formula  symmetry  system  method  remark  cell volume per atom [Å^3/atom]  experiment
In5GaN6  Pmm2  +4.5% biaxial strain in the (001) plane  DFT (PBE)  -  15.7  -
ZnBa$_2$S$_3$  P-6, hexagonal  -  SevenNet-0 (machine-learned potential)  -  37.7  ZnBa2S3 (Pnma): volume = 26.74 Å³/atom (diffraction)
GeSi$_3$C$_3$Sn  P3m1, trigonal  (10-10)-plane biaxial strain: +1.5%  GFN1-xTB (tight binding)  -  14.3  -
Ge$_3$SO$_6$  Cmcm, orthorhombic  at p = 4 GPa  rev-vdW-DF2  -  13.6  -
SnPbSi2Ge4  I-4  +1% biaxial strain in the (001) plane  DFT (r2SCAN)  -  25.5  -
wurtzite HgTe  P63mc  -  Stillinger-Weber (force field)  -  33.7  HgTe (F-43m): volume = 34.01 Å³/atom (diffraction)
AlW$_2$Ti$_2$C$_3$  P3m1, trigonal  (0001)-plane biaxial strain: +1.5%  DFT (PBE)  -  12.3  -
GaSBr  Pmmn, orthorhombic  under uniaxial strain of -3.6% in the [010] direction  DFT (LDA)  -  21.9  -
PtAl$_2$ (platinum dialuminide)  I4/mmm, tetragonal  (001)-plane biaxial strain: -3%  EAM (force field)  doubtful: it relaxed to a cell whose proportions differ from the given one's by over 8%  15.3  unstrained PtAl2 (Fm-3m): volume = 17.20 Å³/atom (diffraction)
AlGa3P4  P-43m  +2.4% biaxial strain in the (001) plane  PET-MAD-S 1.6 (machine-learned potential)  -  20.8  -
InGaSe2  I4/mcm  +2.4% uniaxial strain along [100]  DFT (PBE)  -  27.9  -
RbOH (rubidium hydroxide)  Cmcm, orthorhombic  -  TPSS  doubtful: it relaxed to a cell whose proportions differ from the given one's by over 8%  19.1  -
PtTiS$_2$Se$_2$  Pm, monoclinic  -  PBE+D3(BJ)  -  19.4  -
A15 vanadium-gallium  -  -  DFT (PBEsol)  -  13.2  -
cubic lead titanate  -  -  DFT (PBEsol)  -  12.0  PbTiO3 (P4mm): volume = 12.66 Å³/atom (90 K, diffraction)
ordered Hf$_{0.5}$Ti$_{0.5}$NbN$_2$  P2/m, monoclinic  -  PET-MAD-S 1.6 (machine-learned potential)  -  10.7  -
ordered Y$_3$Ga$_{0.5}$Al$_{0.5}$N$_4$  P3m1, trigonal  -  MACE-MPA-0 (machine-learned potential)  -  16.0  -
Be$_3$BaO$_4$  P-62c, hexagonal  -  revPBE  -  11.2  -
B$_4$AsSb$_3$  Amm2, orthorhombic  -  PBE+D3(BJ)  -  17.0  -
Cu$_2$AgPd  P4/mmm, tetragonal  -  DFT (PBEsol)  -  13.5  -
TaVS5  Pm  -  DFT (PBE)  -  22.2  -
ordered Zn$_{0.5}$Hg$_{0.5}$Se$_{0.5}$Te$_{0.5}$  R3m, rhombohedral  -  DFT (PBEsol)  -  28.3  -
D03 triiron silicide  -  -  DFT (PBE)  -  11.1  volume = 11.24 Å³/atom (diffraction)
Y$_3$GeF$_5$  P-62m, hexagonal  -  DFT (PBEsol)  -  17.2  -